BrClCsO<sub>8</sub>Rb [R3m, no. 160] | MN12-SX | calculated min. direct gap 6.178 eV | median optical transition energy E<sub>med</sub> 14.62 eV
BeMg<sub>3</sub>S<sub>2</sub>Se<sub>2</sub> [R3m, no. 160], ε<sub>biax</sub> = -0.75% in the (10-10) plane | TASK | calculated min. direct gap 4.511 eV
C4H6N6O3 [C2/c] | PBEsol+D3(BJ) | calculated min. direct gap 2.243 eV
anatase-type O<sub>2</sub>Zr | r²SCAN | calculated min. direct gap 4.691 eV [experimental value: O2Zr (monoclinic, P21/c): smallest direct gap = 5.3 eV (electron energy loss spectroscopy)]
gamma-Li<sub>3</sub>O<sub>4</sub>P | HSE06+D3(BJ) | calculated min. direct gap 7.894 eV [experimental value: band gap = 8.0 eV (γ, single crystal)]
C<sub>4</sub>HfSi<sub>2</sub>Zr [P3m1, no. 156] | HSE06 | calculated min. direct gap 1.509 eV | median optical transition energy E<sub>med</sub> 4.783 eV
AuLaS<sub>2</sub> [Pnnm, no. 58] | PBEsol | calculated min. direct gap 1.438 eV
Mg3BN3 [P4/mmm], +0.5% uniaxial strain along [001] | evGW0@r2SCAN | calculated min. direct gap 2.246 eV
C<sub>7</sub>H<sub>6</sub>IN<sub>3</sub>O<sub>4</sub>S<sub>2</sub> [P1, no. 1] | HSE06+D3(BJ) | calculated min. direct gap 4.293 eV
BiGeTe<sub>3</sub> [R-3, no. 148] | HSE06+D3(BJ) | calculated min. direct gap 0.626 eV
wolframite InO<sub>4</sub>Ta [P2/c, no. 13], ε<sub>biax</sub> = -2% in the (010) plane | PBEsol | calculated min. direct gap 3.886 eV
cubic perovskite AlLaO<sub>3</sub>, ε<sub>biax</sub> = +2% in the (001) plane | HSE06@PBE | calculated min. direct gap 5.042 eV [experimental value: unstrained AlLaO3 (R-3c): band gap = 5.6 eV (single crystal, optical measurement)]
Cd<sub>2</sub>Se<sub>3</sub>Te<sub>2</sub>Zn<sub>3</sub> [R3m, no. 160], under an applied pressure of 0.5 GPa | optB88-vdW (remark: doubtful: the gap is so narrow that the bands may be crossed or inverted) | calculated min. direct gap 0.018 eV
CdZn3Te4 [I-42m] | rVV10 | calculated min. direct gap 0.936 eV
ordered Cd<sub>0.75</sub>Hg<sub>0.25</sub>Te [Fmm2, no. 42] | mTASK | calculated min. direct gap 1.344 eV [experimental value: Cd0.75Hg0.25Te (alloy, F-43m): optical gap = 1.15 eV (film, electrodeposited as x = 0.72, annealed at 300 C with Hg loss, optical absorption)]
InHSe [P-1] | HSEsol | calculated min. direct gap 2.074 eV
F<sub>6</sub>TiZn [P-31c, no. 163] | HSE06 | calculated min. direct gap 6.528 eV
CH<sub>3</sub>Cl [Cmc2<sub>1</sub>, no. 36] | HSE12 | calculated min. direct gap 7.708 eV
As<sub>3</sub>N<sub>5</sub> [C2/c, no. 15] | HSE06 | calculated min. direct gap 3.441 eV
Al<sub>2</sub>InN<sub>6</sub>Sc<sub>3</sub> [Amm2, no. 38], -2.4% uniaxial deformation along [010] | SOGGA | calculated min. direct gap 0.641 eV
C<sub>14</sub>H<sub>12</sub>F<sub>4</sub>I<sub>2</sub>N<sub>2</sub> [P2<sub>1</sub>/c, no. 14] | r2SCAN-L | calculated min. direct gap 3.429 eV
CsIO3 [R3m], -2.4% biaxial strain in the (0001) plane, other dimensions held | r²SCAN (remark: doubtful: two programs disagree under PBEsol) | calculated min. direct gap 3.197 eV [experimental value: unstrained CsIO3 (R3m): band gap = 4.2 eV (powder)]
C<sub>10</sub>H<sub>6</sub>Cl<sub>2</sub>N<sub>2</sub>S<sub>2</sub> [P-1, no. 2], under an applied pressure of 1 GPa | HSE06+D3 | calculated min. direct gap 3.384 eV
ordered Cd<sub>0.8</sub>Zn<sub>0.2</sub>Se [I-4, no. 82], ε<sub>biax</sub> = -3.6% in the (001) plane | HSE06 | calculated min. direct gap 1.566 eV | m<sub>h</sub>* (harmonic average over directions) 0.264 m0 | energy difference ΔE with respect to the unstrained lattice 13.08 meV atom⁻¹ | average of the two in-plane principal stresses (tension taken as positive) -2.059 GPa